DFT results

LDA (VWN) predicts that Bi2Te3-type In2Te3 [R-3m] has a density of states within about 0.4 eV of the Fermi energy of 0.393 states/eV per atom.
MACE-MPA-0+D3(BJ) (machine-learned potential) predicts that a nanosheet of NbTeSeI₂ [C2/m, #12] (2-layer-thick film) has a cleaving energy of 0.44 J m-2.
PBEsol predicts that Fe₆Pt₂PdNi [P4mm, #99] has an average volume per atom of 12.5 Å³/atom.
LDA predicts that a nanosheet of CaO₄Cl₂ [Ccce, #68] (number of layers: 1) has a calculated minimum direct band gap of 3.122 eV.
HSE06 gives Pb4O7Br [P1] (middle pair) a calculated E_gap (HOMO-LUMO) of 0.000 eV.
WC gives Mn4CuS8 [F-43m] (remark: not the ground state) a density of states within about 0.4 eV of the Fermi energy of 0.492 states/eV per atom, a spin polarization near the Fermi level of -30.72 % and a largest single-site spin moment (m_max) of 2.930 Bohr magnetons.
PBEsol gives the (010) surface of HgZn₄S₂Te₃ [Cm, #8] (4.1 Å slab) a calculated minimum direct band gap of 2.237 eV.
PBEsol predicts that a neutral In-on-Sc antisite in Sc₃FeIn₃Ge₂ [P31m, #157] (27 atoms per supercell, pure elements as reference) has a ΔEf of 2.33 eV.
MS-B86bl predicts that the (112̄0) surface of SrLaPt₂P₂ [P3̄m1, #164] (8.3 Å slab) has a calculated E_gap of 0.00 eV.
r2SCAN predicts that the (110) surface of Y₄RuCu₃ [P4/mmm, #123] (12.0 Å slab) has a γ_surf of 1.28 J m-2.
HSE12 predicts that the (112̄0) surface of RbLiSnCl₆ [P312, #149] (13.0 Å slab) (remark: doubtful: it includes the strain energy of another functional's geometry) has a γ_surf of 0.21 J m-2.
r2SCAN gives a (001) film of Hf2IrPd (about 9 Å thick (on the ordered crystal's own axes), with Co for the outermost Ir) a work function of 3.92 eV.
SCAN+rVV10 predicts that the (110) surface of MoIr [P4/mmm, #123] (7.7 Å slab) has a work function of 4.91 eV.
HSE06 gives Cu2HgGeS3Te [Cm] a calculated largest gap near EF of 0.855 eV and a calculated E_gap (HOMO-LUMO) of 0.855 eV.
HSE12 predicts that the (010) surface of barium magnesium fluoride (BaMgF₄) [Cmc2₁, #36] (7.3 Å slab) has a calculated minimum direct band gap of 9.135 eV. Experiment gives bulk BaMgF4 (Cmc21) an optical gap of 9.5 eV (absorption onset from transmission and excitation spectra).
PBEsol gives Fe₂NiAs [I4/mmm, #139] (remark: without LO-TO splitting) an ω_max(Γ) of 282 cm-1.
MACE-MPA-0 (machine-learned potential) predicts that a neutral Sn-on-Ge antisite in Nb₄B₂SnGe [P6̄m2, #187] (32 atoms per supercell, pure elements as reference) has a ΔEf of 0.72 eV.
PBEsol gives Cu on the Si site in cadmium silicon phosphide (CdSiP₂) [I4̄2d, #122] (1-in-10 replacement) (remark: doubtful: the moment doesn't fit the electron count, so bands are partly filled on this k-mesh) a total spin magnetic moment of the cell of 0.725 Bohr magnetons and a largest single-site spin moment (m_max) of 0.093 Bohr magnetons.
r2SCAN predicts that Ni substituting for Co (next to 5 Hf and 2 Zr) in Hf3ZrCo2 [Pmc21] (1 in 8) has a density of states within about 0.4 eV of the Fermi energy of 0.668 states/eV per atom.
HSE06 predicts that Nb on the Mo site in Cs₃MoO₃F₃ [R3, #146] (1-in-4 replacement) has a calculated largest gap near EF of 3.594 eV, a calculated E_gap (HOMO-LUMO) of 1.599 eV, a total spin magnetic moment of the cell of 1 Bohr magnetons and a largest single-site spin moment (m_max) of 0.358 Bohr magnetons.
PBEsol predicts that Fe₃Ga [Cmcm, #63] has a density of states within about 0.4 eV of the Fermi energy of 0.825 states/eV per atom, a spin polarization near the Fermi level of -6.79 % and a largest single-site spin moment (m_max) of 2.173 Bohr magnetons. Experiment gives Fe3Ga (Fm-3m) an ordered moment of 1.5 μB (for Fe, 298 K, site A).
r2SCAN gives iridium (Ir) [C2/m, #12] a density of states within about 0.4 eV of the Fermi energy of 1.000 states/eV per atom.
r2SCAN gives the (112̄0) surface of SrAl₂ [P6/mmm, #191] (6.9 Å slab) a density of states within about 0.2 eV of the Fermi energy of 0.797 states/eV per atom.
r2SCAN predicts that Y₆P₅Bi [C2/m, #12] has an E_f of -1.72 eV per atom.